SnHgCu$_2$S$_4$ [#121], uniaxial strain ε = -4.5% along [100] by PET-OMAD-S (machine-learned potential) => E$_{strained}$ − E$_{unstrained}$ 4.280 meV per atom, tension-positive uniaxial stress -1.391 GPa
Pt$_2$TaSe$_3$Te$_3$ [#156] by HSE06 => D(E) averaged from about 0.2 eV below to about 0.2 eV above E$_F$ 0.302 states/eV per atom
Au$_2$AgAsS$_4$ [#31] by MACE-MPA-0 (machine-learned potential) => Hill shear modulus 6.21 GPa, Young's modulus (Voigt–Reuss–Hill average) 16.57 GPa, ν$_{VRH}$ 0.334, longitudinal sound velocity v$_l$ (polycrystalline) 2.034 km s⁻¹, transverse acoustic velocity v$_T$ in polycrystalline form 1.015 km s⁻¹, θ$_D$ from the mean sound velocity 117.1 K
ilmenite-type MgGeO3 [R-3], -1.5% uniaxial strain along [1-100], other dimensions held by HSE06 => ⟨d$_{NN}$⟩ 1.879 Å, minimum distance from O to its nearest neighbors 1.846 Å, distance from oxygen to the furthest atom in its first coordination sphere 2.172 Å
NiCu5 [P2/m] by LDA (remark: doubtful: it includes the strain energy of another functional's geometry) => E$_f$ 0.00 eV per atom
Sn$_2$AgNi$_3$Sb [#8], at 8 GPa by r2SCAN => a-axis length 11.80 Å, b-axis length 4.055 Å, lattice parameter c 4.964 Å, density 9.411 g cm⁻³, ⟨d$_{NN}$⟩ 2.494 Å, minimum distance from Ni to its nearest neighbors 2.449 Å
Ruddlesden-Popper ZrBa$_2$O$_4$ [#139] by HSE06 => V/N 16.8 Å³/atom [measured: volume = 17.16 Å³/atom (diffraction)]
NbAu [P4/mmm], +1% biaxial strain in the (001) plane by HISS => V/N 17.4 Å³/atom